- MgSe (P42/mnm), +1.6% biaxial strain in the (100) plane, other dimensions held: PBEsol ε(0) 7
- CdSiN<sub>2</sub> (I-42d, no. 122), +2.4% biaxial strain in the (001) plane: r2SCAN ε(0) 12
- LiYAuGa (F-43m, no. 216): WC (remark: without LO-TO splitting) highest optical phonon frequency at Γ 336 cm-1
- Hg3SSe2 (P3m1): LDA cell volume per atom 27 Å3/atom
- WTa<sub>2</sub> (P-1, no. 2): MACE-MPA-0 (machine-learned potential) lowest zone-centre optic mode frequency (negative when imaginary) 95.87 cm-1
- In<sub>6</sub>As<sub>5</sub>Sb (Pmm2, no. 25): B3PW91 (remark: doubtful) calculated energy gap 0.4 eV
- K<sub>2</sub>GeBr<sub>4</sub> (C2/m, no. 12), -1% biaxial strain in the (001) plane: HSE06 calculated energy gap 3.2 eV
- Sn<sub>3</sub>S<sub>2</sub>Se<sub>2</sub>Te<sub>2</sub> (P3m1, no. 156): vdW-DF3-opt1 density of states within about 0.2 eV of the Fermi energy 0.331 states/eV per atom
- IrPdCuGa (F-43m, no. 216), at 10 GPa: PET-OMat-S (machine-learned potential) lowest zone-centre optic mode frequency (negative when imaginary) 159.4 cm-1
- K<sub>2</sub>HgPbO<sub>4</sub> (P2/m, no. 10): HISS+SOC electron effective mass 0.36 m₀
- CaZn3Ga (I4mm): PBEsol room-temperature resistivity 12 uOhm cm
- Ca<sub>2</sub>Zn<sub>3</sub>Al (Cm, no. 8): PBEsol cell volume per atom 21 Å3/atom
- ZrSc3Fe2Pd2 (I4mm): PET-OMat-S (machine-learned potential) G<sub>H</sub> 45.05 GPa, VRH Young's modulus 119.5 GPa, highest Γ-point phonon frequency of the simulation cell 286.1 cm-1, E<sub>mix</sub> (ref. Zr<sub>2</sub>FePd and Sc<sub>2</sub>FePd, both P4/mmm) -19.97 meV atom⁻¹, Poisson's ratio (Hill) 0.326, aggregate compressional wave velocity V<sub>P</sub> 5.059 km/s
- eta-AuSn4 (Ccce), +1.6% biaxial strain in the (010) plane: LDA density of states within about 0.2 eV of the Fermi energy 0.472 states/eV per atom
- Sc<sub>3</sub>GaAlN<sub>5</sub> (R3m, no. 160): r2SCAN enthalpy of formation -1.5 eV per atom
- W2Nb2Te5Se3 (Pm): rVV10 mean distance between the niobium site and the 6 closest atoms 2.737 Å
- LaIrBiO<sub>6</sub> (P312, no. 149): optB88-vdW magnetization M 0.1 Bohr magnetons per atom
- MgZnO<sub>2</sub> (P4/mmm, no. 123), at 10 GPa: PET-OMat-S (machine-learned potential) cell volume per atom 9 Å3/atom
- Sc<sub>2</sub>TaNbGe<sub>2</sub> (P-4m2, no. 115): PBEsol (remark: doubtful: the cell is unstable against strain in DFT) second-order elastic constant C<sub>11</sub> 119.7 GPa, second-order elastic constant C<sub>12</sub> 174.3 GPa, second-order elastic constant C<sub>13</sub> 73.67 GPa, second-order elastic constant C<sub>33</sub> 248.8 GPa, second-order elastic constant C<sub>44</sub> 65.63 GPa
- SnZr<sub>2</sub>S<sub>2</sub>Se<sub>4</sub> (C2, no. 5), on the lattice of SnPt2S2Se4: rVV10 lowest zone-centre optic mode frequency (negative when imaginary) 39.28 cm-1
- PtPdTe<sub>3</sub>Se (Cm, no. 8): revTPSS density of states within about 0.4 eV of the Fermi energy 0.437 states/eV per atom
- Li<sub>4</sub>AgCl<sub>5</sub> (R3m, no. 160), -1% uniaxial strain along [1-100]: r2SCAN lowest zone-centre optic mode frequency (negative when imaginary) 18.67 cm-1, direction-averaged optical dielectric constant 2.619, direction-averaged n(0) 1.618
- SrYCd4 (I-4m2): PBEsol (remark: without LO-TO splitting) highest optical phonon frequency at Γ 177 cm-1
- Pt3Cu (I4/mmm): LDA density of states within about 0.2 eV of the Fermi energy 1.205 states/eV per atom, average Fermi velocity 2.658 10⁵ m/s
- Ti<sub>6</sub>SeO<sub>5</sub> (P-62m, no. 189), -2% biaxial strain in the (10-10) plane: CHGNet 0.3.0 (machine-learned potential) cell volume per atom 11 Å3/atom
- Ag<sub>5</sub>InO<sub>4</sub> (P2/m, no. 10): SevenNet-l3i5 (machine-learned potential) (remark: doubtful: it relaxed to a cell whose proportions differ from the given one's by over 8%) G<sub>H</sub> 21.35 GPa, VRH Young's modulus 59.57 GPa, Poisson's ratio (Hill) 0.395, aggregate compressional wave velocity V<sub>P</sub> 3.899 km/s, polycrystalline transverse sound velocity 1.624 km/s, Debye temperature from elastic constants 223.1 K
- ScSe (P-6m2): PBEsol cell volume per atom 20 Å3/atom [lab value: ScSe (Fm-3m): volume = 20.09 Å³/atom (diffraction)]
- Sr<sub>2</sub>CuZn (R3m, no. 160): r2SCAN lowest zone-centre optic mode frequency (negative when imaginary) 63.72 cm-1
- TaV<sub>2</sub>W<sub>2</sub>Mo (Amm2, no. 38), on the lattice of TaNb2W2Mo: LDA density of states within about 0.2 eV of the Fermi energy 1.032 states/eV per atom
- CsCl-type RhIn (Pm-3m), +0.8% biaxial strain in the (110) plane: LDA calculated energy gap 0.0 eV
- KAgF<sub>2</sub> (R-3m, no. 166): HSE06 calculated energy gap 4.1 eV
- arsenopyrite-type FeAsTe, -3% uniaxial strain along [010], other dimensions held: HSE06 calculated direct band gap 1.676 eV, energy difference ΔE with respect to the unstrained lattice 14.84 meV atom⁻¹, axial stress under uniaxial loading (tensile positive) -9.403 GPa